tetragonal SnHfO$_4$ (space group P$\bar{4}$m2) by LDA+U -> volume per atom 10.9 Å³ per atom
orthorhombic PbCa$_3$F$_8$ (space group Cmmm), biaxially strained by -3% in the (001) plane by DFT (PBE) -> volume per atom 14.5 Å³ per atom
rhombohedral Sn$_2$SeTe (space group R$\bar{3}$m) by PET-OMAD-S (machine-learned potential) -> volume per atom 28.6 Å³ per atom
CrVO4-type titanium orthosilicate by rigid-ion Morse (force field) -> volume per atom 11.0 Å³ per atom
trigonal Ga$_2$S$_3$ (gallium sesquisulfide) (space group P$\bar{3}$m1) by PET-OMat-S+D3(BJ) (machine-learned potential) -> volume per atom 18.7 Å³ per atom; vs measured: Ga2S3 (Cc): volume = 21.34 Å³/atom (294 K, diffraction)
trigonal ReMoS$_2$Te$_2$ (space group P3m1), biaxially strained by -3% in the (0001) plane by PBE+D3(BJ) -> volume per atom 19.2 Å³ per atom
monoclinic NbTaO$_5$ (space group P2/m), biaxially strained by +1% in the (100) plane by r2SCAN meta-GGA -> volume per atom 12.5 Å³ per atom
Zr2Ti3N5 (space group R-3m), -2% uniaxial strain along [1-100] by PET-OMat-S (machine-learned potential) -> volume per atom 10.5 Å³ per atom